First-principles data

Bi3AsTe6 (Pm, monoclinic) by r²SCAN => magnetization M 0.0 μB per atom
Zr5Ge3 (P63/mcm), (10-12) surface by r²SCAN => E_vac − EF 3.8 eV
ErFe3(BO3)4 (R32) by r2SCAN+U (remark: 4f moments left out) => magnetization M 0.0 μB per atom
Ag2AlBS4 (I-4, tetragonal) by r²SCAN => lowest energy change on exchanging the positions of two dissimilar atoms 0.41 eV
MgCd2Te2S (Cmc21) by HSE06 => calculated band gap Eg 2.3 eV
chalcopyrite-type ZnSnSb2, non-spin-polarized by r2SCAN+rVV10 => calculated band gap Eg 0.2 eV; vs expt.: ZnSnSb2 (chalcopyrite, I-42d): band gap = 0.4 eV (298 K)
beryllium chromium oxide BeCr2O4 (Pnma, orthorhombic) by r²SCAN => maximum local moment m_max 2.44 Bohr magnetons, magnetisation μ0M 0.00 T, energetic preference for ferromagnetism over the lowest-lying alternative ordering -24 meV per magnetic atom; vs expt.: ordered moment = 2.75 μB (for Cr, 4.2 K, Cr II site)
Ag3PS4 (Pmn21, orthorhombic) by r²SCAN => magnetization M 0.0 μB per atom
Ti16OsC8As7 (P-6m2, hexagonal) by r²SCAN => magnetization M 0.0 μB per atom
ordered BeGeSb0.5P1.5 (C2, monoclinic) by r²SCAN => modulus of rigidity 61 GPa, Young's modulus E 147 GPa
thulium nickel arsenide TmNi3As2 (C2/m, monoclinic) by r2SCAN+rVV10 => E_form -0.8 eV/atom
SmRhIn (P-62m) by r²SCAN => volume per atom 22 Å³ per atom; vs expt.: volume = 21.57 Å³/atom (diffraction)
Sn6SiO8 (F-43m, cubic) by DD-r2SCANH with spin-orbit coupling => calculated band gap Eg 2.8 eV
Sr6YCr(BO3)6 (R-3) by HSE06 (remark: the magnetic order is undecided) => maximum local moment m_max 2.46 Bohr magnetons, magnetisation μ0M 0.09 T, energetic preference for ferromagnetism over the lowest-lying alternative ordering 0.0 meV per magnetic atom
ordered Hg0.2Cd0.8Te (R3m, rhombohedral), neutral vacancy on the cadmium sublattice by r2SCAN+rVV10 => change in total cell magnetization due to one vacancy 0.00 Bohr magnetons
intermetallic Mn5Al8 (110) (I-43m, cubic) by r²SCAN => E_vac − EF 4.3 eV
zirconium niobium carbide Zr2NbC3 (Pnma, orthorhombic) by r2SCAN, for its lowest face => specific surface energy 1.56 J/m², work function Φ 3.49 eV
Zn(N3)2 (P21/c, monoclinic), sodium-for-zinc substitution by r2SCAN+rVV10, against HSE06's band edges => defect donor level below the conduction band edge 2.07 eV, acceptor transition level relative to the valence band maximum 3.40 eV, min(ET − EV, EC − ET) for the deepest defect level 2.07 eV, photon energy ħω_max at the maximum of the defect emission band 0.58 eV, classical capture barrier height in the configuration coordinate diagram 0.03 eV
La2O(CN2)2 (C2/c) by r²SCAN => E_form -1.5 eV/atom
silver copper indium selenide AgCuIn2Se4 (I-4, tetragonal), (100) facet by r2SCAN+rVV10 (remark: perhaps lowered by a distortion) => specific surface energy 0.9 J/m²
corundum-type In2O3 (R-3c, rhombohedral) by r2SCAN (on a learned potential's structures, which DFT didn't relax again where its forces were small, with any size correction from that potential's own relaxations) => 3D migration barrier of interstitial H 0.707 eV
ZB InAs, calcium-for-indium substitution by r2SCAN+rVV10, against HSE06's band edges => acceptor transition level relative to the valence band maximum 0.05 eV, min(ET − EV, EC − ET) for the deepest defect level 0.05 eV
Cu3GeSe4 (Pmn21, orthorhombic) by r²SCAN => modulus of rigidity 26 GPa, Young's modulus E 70 GPa
Ag4SiO4 (P42/n, tetragonal) by r²SCAN => modulus of rigidity 12 GPa, Young's modulus E 34 GPa
VCuAl2 (P4/mmm), (100) surface by r2SCAN+rVV10 => specific surface energy 2.2 J/m²
Hf12ZrN7 (R-3) by PBEsol => E_form -1.3 eV/atom
intermetallic LaNi2In2 (C2/m, monoclinic) by r²SCAN => E_form -0.4 eV/atom
vanadium iron silicide VFe3Si2 (P-3m1, trigonal), (10-13) facet by r²SCAN => specific surface energy 2.3 J/m²
silver copper aluminum telluride AgCuAl2Te4 (I-4, tetragonal) by r2SCANh => E_form -0.5 eV/atom
lutetium aluminum molybdenum oxide Lu17Al6MoO36 (P1, triclinic) by HSE06 => calculated band gap Eg 3.6 eV
LuMnO3 (Pnma) by r2SCAN+U => modulus of rigidity 77 GPa, Young's modulus E 203 GPa
AgCd2AlTe4 (I-42m), interstitial Zn by r2SCAN+rVV10, against HSE06's band edges => defect donor level below the conduction band edge 0.80 eV, min(ET − EV, EC − ET) for the deepest defect level 0.80 eV